## BaSr2CaSe4 (space group P2/m), on the lattice of BaSr2CaTe4
r2SCAN meta-GGA results
mean nearest-neighbour (NN) spacing: 3.337 angstrom
average nearest-neighbor distance at the 6-coordinate Se site: 3.365 angstrom

## LiTiIrSn (space group F-43m, #216)
DFT (PBEsol) results
birefringence Δn (n_e − n_o): 0.000

## BaPbS2 (space group R-3m, #166)
r²SCAN+rVV10+SOC results
atomic volume: 29.3 Å³ per atom

## Na2ScSbTe4 (space group P2/m, #10)
r2SCAN meta-GGA results
ε(0): 29.7

## α-mercury(II) sulfide
HSE06+D3 results
computed minimum direct energy gap: 2.615 eV
measured: band gap 2.0 eV (red form)

## tolovkite (IrSbS) (space group P213)
r2SCAN meta-GGA results
ν (Hill average): 0.237
v_L (polycrystal): 5.245 km s⁻¹
polycrystalline shear wave velocity: 3.080 km s⁻¹
Debye temperature from elastic constants: 383.1 K

## YPdAg4 (space group R3m, #160)
DFT (PBEsol) results
remark: without LO-TO splitting
highest-frequency Γ mode without LO–TO splitting: 281 cm⁻¹

## magnesium scandium selenide (space group I-42m, #121)
DFT-LDA results
elastic constant C13: 22.58 GPa
elastic constant C33: 33.96 GPa
elastic constant C44: 11.42 GPa
ν (Hill average): 0.368

## ordered InP0.5As0.5 (space group P3m1, #156)
DFT-LDA results
atomic volume: 26.2 Å³ per atom

## LaBiGa2O6 (space group R3, #146)
r²SCAN+D3(BJ)-ATM results
atomic volume: 11.8 Å³ per atom

## CdHgS2 (space group I-42d), +1.5% biaxial strain in the (100) plane
DFT (PBEsol) results
atomic volume: 25.2 Å³ per atom

## BaMg2Cu2 (space group I4/mmm, #139), +1.5% [001] uniaxial strain
r²SCAN+SOC results
remark: doubtful
energy difference ΔE with respect to the unstrained lattice: 0.555 meV/atom

## NbFeNiSi2 (space group I-4m2)
MACE-MPA-0 (machine-learned potential) results
bulk modulus B: 209 GPa

## Ti2Ga (space group Immm, #71)
rSCAN results
remark: doubtful: it includes the strain energy of another functional's geometry
E_f: -0.41 eV/atom
measured: Ti2Ga (P63/mmc): formation enthalpy -117 kJ/mol (give or take 0.015, by high-temperature direct synthesis calorimetry)

## ordered Sr0.75Ca0.25Br2 (space group I4/mmm, #139)
r2SCAN meta-GGA results
remark: doubtful
effective mass of electrons: 0.42 m₀

## B7N5P2 (space group I-4m2, #119), under 20 GPa pressure
CAM-B3LYP results
remark: doubtful: the k-mesh, or the interpolation on it, may be too coarse
computed minimum direct energy gap: 7.334 eV

## K4PdPtH4 (space group Cmmm, #65)
mBEEF results
E_f: -0.35 eV/atom

## ilmenite-type MgGeO3 (space group R-3), -2% uniaxial strain along [0001]
mBEEF results
remark: doubtful: the differences between the cells may be largely numerical noise or rounding
computed band-gap energy: 4.95 eV
measured: unstrained MgGeO3 (Pbca): optical gap 5.68 eV (polycrystal, 295 K, diffuse reflectance)

## LaCaCu2Ga2 (space group P-3m1, #164), at the lattice parameters of SrCaCu2Ga2
DFT (PBEsol) results
electronic density of states near the Fermi level (within about 0.2 eV): 0.941 states/eV per atom
unscreened plasma energy averaged over polarisation directions: 4.517 eV
Drude ħω_p (ab-plane component): 4.843 eV
c-axis Drude plasma frequency: 3.781 eV
direction-averaged ρλ: 10.99 10⁻¹⁶ Ω m²
basal-plane ρλ: 9.958 10⁻¹⁶ Ω m²

## RuZn2 (space group P4/mmm, #123)
r2SCAN meta-GGA results
unscreened plasma energy averaged over polarisation directions: 5.338 eV
Drude ħω_p (ab-plane component): 5.570 eV
c-axis Drude plasma frequency: 4.839 eV
direction-averaged ρλ: 11.39 10⁻¹⁶ Ω m²
basal-plane ρλ: 10.56 10⁻¹⁶ Ω m²
out-of-plane (c-axis) ρλ product: 13.52 10⁻¹⁶ Ω m²

## Ca3Mn2O5 (space group Immm, #71)
DFT (PBEsol) results
bulk modulus B: 126 GPa

## Mg2CdHgS2Se2 (space group Pmm2, #25), ε_biax = +3% in the (010) plane
r²SCAN+D3(BJ) results
atomic volume: 26.2 Å³ per atom

## SrRu2GeAs (space group I4mm, #107), ε_biax = +3% in the (001) plane
PET-OMat-S (machine-learned potential) results
energy difference ΔE with respect to the unstrained lattice: 24.48 meV/atom
avg. in-plane stress (+ = tension): 6.470 GPa

## PdAl2Se4 (space group P-42m)
r2SCAN meta-GGA results
electronic density of states near the Fermi level (within about 0.2 eV): 0.671 states/eV per atom